First-principles data

Calculations on ordered Ta₀.₅Nb₀.₅C (space group P6̄m2, #187) with DFT-PBEsol yield a volume of 12.9 Å³ per atom. With PBE+D3(BJ), we obtain for Cd2SeTe (space group P3m1) a lowest optical phonon at the zone centre (negative if imaginary) of 26.04 cm⁻¹. With PBE+D3(BJ), we obtain for ReMo₃S₅Se₃ (space group Cm, #8) (biaxial ε_∥ = +1.2%, (100) plane) a volume of 18.3 Å³ per atom. With SevenNet-0 (machine-learned potential), we obtain for CsTlI3 (space group Pm-3m) a formation energy of -1.01 eV per atom. Calculations on ordered Mg₀.₂₅Zn₀.₇₅O (space group Pm, #6) with r2SCAN+rVV10 (remark: doubtful: it includes the strain energy of another functional's geometry) yield an energy relative to the Cc order of -0.193 meV/atom. With DFT-PBE, we obtain for WZrN₂O₂ (space group Cm, #8) an electron effective mass of 1.56 electron masses. Calculations on 2H-SiC (-1.5% uniaxial deformation along [112̄0]) with DFT-PBEsol (remark: without LO-TO splitting) yield a highest zone-center phonon of 831 cm⁻¹. As measured, unstrained SiC (3-layer polytype, F-43m) has a highest zone-centre phonon of 795 cm⁻¹ (Raman). With SevenNet-0 (machine-learned potential), we obtain for AlIn₂Sb₃ (space group P3m1, #156) a formation energy of -0.13 eV per atom. Calculations on NbMoW₂S₈ (space group P3m1, #156) (P = 4 GPa) with rev-vdW-DF2 yield a volume of 17.1 Å³ per atom. With DFT (r2SCAN), we obtain for LiPd (space group P-6m2) a volume of 13.9 Å³ per atom. As measured, LiPd (P-6m2) has a volume of 13.85 Å³/atom (diffraction). Calculations on Ta₂O₅ (space group Pbam, #55) (+2.4% shear, axes [100] and [010]) with DFT-PBE (remark: doubtful) yield a hole mass (harmonic mean over directions) of 5.659 m_e. Calculations on NbLiS₃ (space group R3c, #161) (biaxial ε_∥ = -3%, (0001) plane) with DFT (r2SCAN) yield a hole mass (harmonic mean over directions) of 0.676 m_e, an energy relative to the unstrained cell of 10.99 meV/atom and a mean in-plane stress, positive in tension of -3.109 GPa. With DFT (LDA), we obtain for ordered Hg₀.₅Cd₀.₅Se₀.₅Te₀.₅ (space group Pmm2, #25) (biaxial ε_∥ = -3%, (010) plane) a volume of 29.8 Å³ per atom. Calculations on La2YAlO6 (space group P4/mmm) with DFT (LDA) yield a computed band gap of 1.77 eV. With MACE-MPA-0 (machine-learned potential), we obtain for PdS2 (space group P63/mmc) (remark: doubtful: it includes the strain energy of another functional's geometry) a formation energy of 0.00 eV per atom. In the lab, PdS2 (Pbca) shows a formation enthalpy of -81 kJ/mol (298 K, thermochemical tables). Calculations on PbZrO3 (space group P4mm) with DFT-PBEsol yield a lowest optical phonon at the zone centre (negative if imaginary) of -57.06 cm⁻¹ and a mean electronic relative permittivity of 6.200. Experiment gives PbZrO3 (Pbam) an electronic permittivity of 4.8.